Calculated properties

Compound	Space group	System	Method	Remark	Result	lab value
Ti2P4Se	P-6m2	-	PET-OMAD-S (machine-learned potential)	-	volume 22.0 Å³/atom	-
GaN	P63/mmc	-	rev-vdW-DF2	doubtful	hole mass (harmonic mean over directions) 1.601 m_e	GaN (P63mc): hole mass 0.6 m_e (density-of-states)
ordered NiAs0.5Sb0.5	P-6m2	4 GPa	PBE+D2	-	density of states within about 0.2 eV of the Fermi level 0.484 states/eV per atom; mean Fermi velocity 6.076 10⁵ m/s	-
TaWSe8	P422	-	PBE	without LO-TO splitting	highest zone-center phonon 219 cm-1	-
GeSc2SeTe3	-	isolated sheet, +0.5% equibiaxial in-plane strain	rev-vdW-DF2	doubtful	work function 4.87 eV	-
ordered In0.75Al0.25N	Cmmm	-	PBE	doubtful: the gap is so narrow that the bands may be inverted	hole mass (harmonic mean over directions) 0.455 m_e	-
ordered AlTe0.5S0.5	Fmmm	2 GPa	PBEsol	-	volume 22.2 Å³/atom	-
Ag3P	Pmm2	-	PBEsol	-	formation energy 0.18 eV/atom	-
PbSiCl6	P312	-	MACE-MPA-0+D3(BJ) (machine-learned potential)	without LO-TO splitting	highest zone-center phonon 352 cm-1	-
TaSiC2	P63mc	-	AM05	-	density of states within about 0.2 eV of the Fermi level 0.338 states/eV per atom	-
Cu2InGaO4	Pnnm	(100) biaxial strain, ε∥ = +2%, ε⊥ = 0	PBE	-	mean distance to the nearest neighbour 1.951 Å; shortest distance from Cu to its first shell of neighbours 1.892 Å; longest distance from Cu to its first shell of neighbours 1.900 Å	-
SrHfO3	Pnma	-	PBE	doubtful: it includes the strain energy of another functional's geometry	formation energy -3.40 eV/atom	formation enthalpy -1784 kJ/mol (298 K, Kubaschewski's thermochemical tables)